First-principles data

| crystal | space group | case | theory | remark | result | lab value |
|---|---|---|---|---|---|---|
| monoclinic Hf₂VS₆ | C2/m | - | PBE+D3(BJ) | - | theoretical band gap 0.00 eV | - |
| orthorhombic Sr₂BiNbO₆ | Pmm2 | - | PBEsol | - | volume per atom 16.6 A^3/atom | - |
| monoclinic Pt₃TeSSe₄ | Cm | pressurized to 3 GPa | rev-vdW-DF2 | - | volume per atom 20.1 A^3/atom | - |
| cubic TiV₂ | Fd3̄m | uniaxial strain ε = +0.75% along [111] | r2SCAN | - | average DOS within approximately ±0.2 eV of the Fermi level 2.688 states/eV per atom; E_strain -0.202 meV/atom; stress along the uniaxial loading direction (positive for tension) -0.479 GPa | - |
| orthorhombic hafnium monosilicide (HfSi) | Cmmm | - | LDA | - | average DOS within approximately ±0.2 eV of the Fermi level 0.376 states/eV per atom; average Fermi velocity 5.478 10⁵ m/s | - |
| MnRhB2P2 | Pm | - | r2SCAN | - | net magnetization 0.37 Bohr magnetons per atom | - |
| cubic V₆Mn₁₆Rh₇ | Fm3̄m | - | PBE | - | volume per atom 14.8 A^3/atom | - |
| LaB3O6 | C2 | - | PBE | without LO-TO splitting | highest Γ-point phonon frequency 1412 1/cm | - |
| monoclinic In₂Al₂As₃P | Pm | - | PET-MAD-S 1.6 (machine-learned potential) | - | bulk elastic modulus 63 GPa | - |
| TaCo2Al | P4/mmm | - | MACE-MPA-0 (machine-learned potential) | - | isotropic shear modulus μ (Hill approximation) 68.89 GPa; VRH-averaged elastic modulus E 186.0 GPa; elastic stiffness c11 293.6 GPa; elastic stiffness c12 140.5 GPa; elastic stiffness c13 183.7 GPa; elastic stiffness c33 258.6 GPa | - |
| MgGeN2 | R-3m | -1.6% uniaxial strain along [0001] | PET-MAD-S 1.6 (machine-learned potential) | - | volume per atom 9.2 A^3/atom | - |
| Heusler LuCu₂In | - | - | PBEsol | - | volume per atom 16.8 A^3/atom | volume = 17.24 Å³/atom (diffraction) |